formula  space group  case  measured  theory  remark  result
Sr4MgPd  F-43m  -  -  DFT (r2SCAN)  -  volume 38.1 Å³ per atom
Ru2BeSi  Fm-3m, no. 225  -  -  DFT (r2SCAN)  -  energy of formation -0.56 eV per atom
CuMg2InTe4  I-42m, no. 121  -  -  r2SCAN+rVV10  -  volume 31.6 Å³ per atom
Rb2GaAlSn4  P2_1, no. 4  -  -  hybrid DFT (HSE06)  -  computed band gap 0.91 eV
SrCu2Al2Si  Cmmm, no. 65  -  -  DFT (PBEsol)  -  computed band gap 0.00 eV
perovskite LaNiO3  R-3c, no. 167  double counting: following, bands: r2scan, kelvin: 600, wavelength: 5000  LaNiO3 (R-3c): band gap = 0 eV (a metal, no gap)  r2SCAN+DMFT at 600 K with no U on the anions  -  paramagnet's gap in DMFT's optics 0.0 eV; reflectance at 5000 nm by DMFT 88 %; solar absorptance of a flat surface by DMFT 65 %
WN2H2  P-3m1, no. 164  -  -  rev-vdW-DF2  -  density 8.40 g/cm³; energy above competing phases 248 meV/atom; states at Fermi level 0.23 per eV per atom
(213)-oriented Mg2InSbN4 surface  I-42m, no. 121  -  -  DFT (r2SCAN)  may be polar  surface energy 1.81 J/m²
Sr2LaNb4SbO8  P21/m  temperature: 300  -  Boltzmann equation in r2SCAN  -  mean lattice thermal conductivity at 300 K by the Boltzmann equation in r2SCAN 8.96 W/(m K); lattice thermal conductivity in r2SCAN at 300 K in the worst direction 1.56 W/(m K); ratio of the lattice thermal conductivity in r2SCAN at 300 K in the best direction to that in the worst 8.2; mean width of the phonons, as a share of their frequency, in r2SCAN at 300 K 0.8 %; share of the lattice thermal conductivity that is tunnelling between modes at 300 K by the Boltzmann equation in r2SCAN 3.16 %
HgS  C2/c, no. 15  temperature: 900, bands: hse06, carriers: electrons, doping: 19  -  AMSET without the carriers' screening of phonons (r2SCAN's bands fitted to HSE06's, with spin-orbit coupling)  -  Seebeck coefficient with 10¹⁹ electrons per cm³ at 900 K by AMSET -464 μV/K; peak power factor with electrons at 900 K by AMSET 15.0 μW/(cm K²); peak power factor with electrons at 900 K by AMSET along the best axis 24.8 μW/(cm K²); ratio of the best axis's peak power factor with electrons at 900 K by AMSET to the worst axis's at that doping 8.4; peak figure of merit with electrons at 900 K for an assumed lattice 0.72
W2OsIr  Pmm2  -  -  time-dependent r2SCAN  -  main peak of electron energy loss by TDDFT 28.1 eV
Be3N2  Pbcn, no. 60  temperature: 300  -  Boltzmann equation in PET-MAD, on a structure that the potential relaxed and DFT didn't  -  mean lattice thermal conductivity at 300 K by the Boltzmann equation in a learned potential 11.07 W/(m K); lattice thermal conductivity in its best direction at 300 K by the Boltzmann equation in a learned potential 13.46 W/(m K); lattice thermal conductivity in its worst direction at 300 K by the Boltzmann equation in a learned potential 8.47 W/(m K); ratio of the best direction's lattice thermal conductivity to the worst's at 300 K by the Boltzmann equation in a learned potential 1.59; mean lattice thermal conductivity with one isotope of each element at 300 K by the Boltzmann equation in a learned potential 11.07 W/(m K); mean width of the phonons, as a share of their frequency, at 300 K by the Boltzmann equation in a learned potential 2.47 %
Sn6I5Cl7  Pmn2_1, no. 31  carriers: electrons  -  hybrid DFT (HSE06)  -  electron mass in HSE06, in the lightest direction 0.29 mₑ; electron mass in HSE06, in the heaviest direction 2.68 mₑ; assured density-of-states mass of the electrons in HSE06 1.50 mₑ; complexity factor of the electrons in HSE06 4; assured complexity factor of the electrons in HSE06 4; least vertical distance from the electrons' band to the next, near its edge, in HSE06 0.00 eV
La4Bi3  I4/mmm, no. 139  -  -  r2SCAN+rVV10  -  volume 35.5 Å³ per atom
TaNb2Sn  P4/mmm  -  -  DFT (r2SCAN)  -  density 10.73 g/cm³; energy above competing phases 58 meV/atom; cohesive energy 6.15 eV/atom; states at Fermi level 0.69 per eV per atom
LiTlPbO4  Imma, no. 74  -  -  AMSET without the carriers' screening of phonons (r2SCAN's bands fitted to HSE06's, with spin-orbit coupling)  -  share of polar phonons in the pure crystal's scattering of electrons at 600 K 100 %; conductivity with 10¹⁹ electrons per cm³ at 600 K by AMSET 33 S/cm; mobility with 10¹⁹ electrons per cm³ at 600 K by AMSET 21 cm²/(V s)
ZnBeMn2Ga4Mo3O16  P3m1, no. 156  temperature: 300  -  Boltzmann equation in r2SCAN  without scattering by spins  mean lattice thermal conductivity in r2SCAN at 300 K 10.7 W/(m K); lattice thermal conductivity in its worst direction at 300 K by the Boltzmann equation in r2SCAN 8.03 W/(m K); ratio of the best direction's lattice thermal conductivity to the worst's at 300 K by the Boltzmann equation in r2SCAN 1.50
Gd2CuTiO6  P21/m  -  -  derived from displacements and Berry phases for the dielectric response (r2SCAN)  -  mean frequency of the polar vibrations 144 cm⁻¹
Ti4SiC3  R-3m  -  -  DFT (r2SCAN)  -  volume 11.6 Å³ per atom
NaAl3(N3)N3  Pmn2_1, no. 31  -  -  r2SCAN+rVV10  -  shear modulus 54 GPa; Young's modulus 136 GPa
(321)-oriented K4HgGa12Sb4P6 surface  I-43m, no. 217  -  -  DFT (r2SCAN)  perhaps lowered by a distortion  surface energy 0.65 J/m²
Cs2RbHf3Ge3SbO16  Cc, no. 9  -  -  r2SCANh  -  electronic permittivity 2.48; lowest optical vibration at Γ 27 cm⁻¹; highest vibration at Γ, with the longitudinal shift 884 cm⁻¹
LaZn2Si2  I4/mmm, no. 139  -  -  isotropic Eliashberg theory in r2SCAN  -  superconducting temperature by isotropic Eliashberg theory 1.1 K
(211)-oriented YMoB4 surface  Pbam, no. 55  -  -  r2SCAN+rVV10  -  work function 4.08 eV
Cs2Sn5Si3B16N16F24  P1, no. 1  -  -  hybrid DFT (HSE06)  -  energy of formation -2.09 eV per atom
GaGe2Si4As  R3m, no. 160  temperature: 300  -  Boltzmann equation in PET-MAD, on a structure that the potential relaxed and DFT didn't  -  share of the lattice thermal conductivity that is tunnelling between modes at 300 K by the Boltzmann equation in a learned potential 0.29 %; share of the heat-carrying phonons' scattering that is by four-phonon collisions at 300 K by the Boltzmann equation in a learned potential 7.3 %; free path beyond which half of the heat is carried at 300 K by the Boltzmann equation in a learned potential 150.8 nm; lattice thermal conductivity along a at 300 K by the Boltzmann equation in a learned potential 56.03 W/(m K); lattice thermal conductivity along b at 300 K by the Boltzmann equation in a learned potential 56.03 W/(m K); lattice thermal conductivity along c at 300 K by the Boltzmann equation in a learned potential 35.67 W/(m K)
(111)-oriented MgMnB4 surface  Pbam, no. 55  -  -  DFT (r2SCAN)  -  surface energy 2.36 J/m²
MgTe  P63/mmc  temperature: 900, bands: hse06, carriers: electrons, doping: 19  -  phonons at Γ and the response to a field (r2SCAN+rVV10)  -  static permittivity, as AMSET was given it 19.7; polar phonon's effective energy 31 meV
Cs2ZnTiO4  I-4, no. 82  -  -  DFT (r2SCAN)  -  energy of formation -2.37 eV per atom
LiZnGeO2N  C222, no. 21  temperature: 300  -  Boltzmann equation in PET-MAD, on a structure that the potential relaxed and DFT didn't  -  share of the lattice thermal conductivity that is tunnelling between modes at 300 K by the Boltzmann equation in a learned potential 0.77 %; share of the heat-carrying phonons' scattering that is by four-phonon collisions at 300 K by the Boltzmann equation in a learned potential 3.4 %; free path beyond which half of the heat is carried at 300 K by the Boltzmann equation in a learned potential 106.3 nm; lattice thermal conductivity along a at 300 K by the Boltzmann equation in a learned potential 32.38 W/(m K); lattice thermal conductivity along b at 300 K by the Boltzmann equation in a learned potential 10.85 W/(m K); lattice thermal conductivity along c at 300 K by the Boltzmann equation in a learned potential 30.90 W/(m K)
PbCu2O3  Pmmn, no. 59  -  -  r2SCAN+U+rVV10  -  largest atomic moment 0.60 μB; magnetisation 0.00 T; lead of parallel spins over the best other order -110 meV per magnetic atom
MoB3As5  P3m1  temperature: 300  -  Boltzmann equation in r2SCAN  -  mean lattice thermal conductivity at 300 K by the Boltzmann equation in r2SCAN 90.81 W/(m K); lattice thermal conductivity in r2SCAN at 300 K in the worst direction 41.35 W/(m K); ratio of the lattice thermal conductivity in r2SCAN at 300 K in the best direction to that in the worst 2.8; mean width of the phonons, as a share of their frequency, in r2SCAN at 300 K 0.1 %; share of the lattice thermal conductivity that is tunnelling between modes at 300 K by the Boltzmann equation in r2SCAN 0.00 %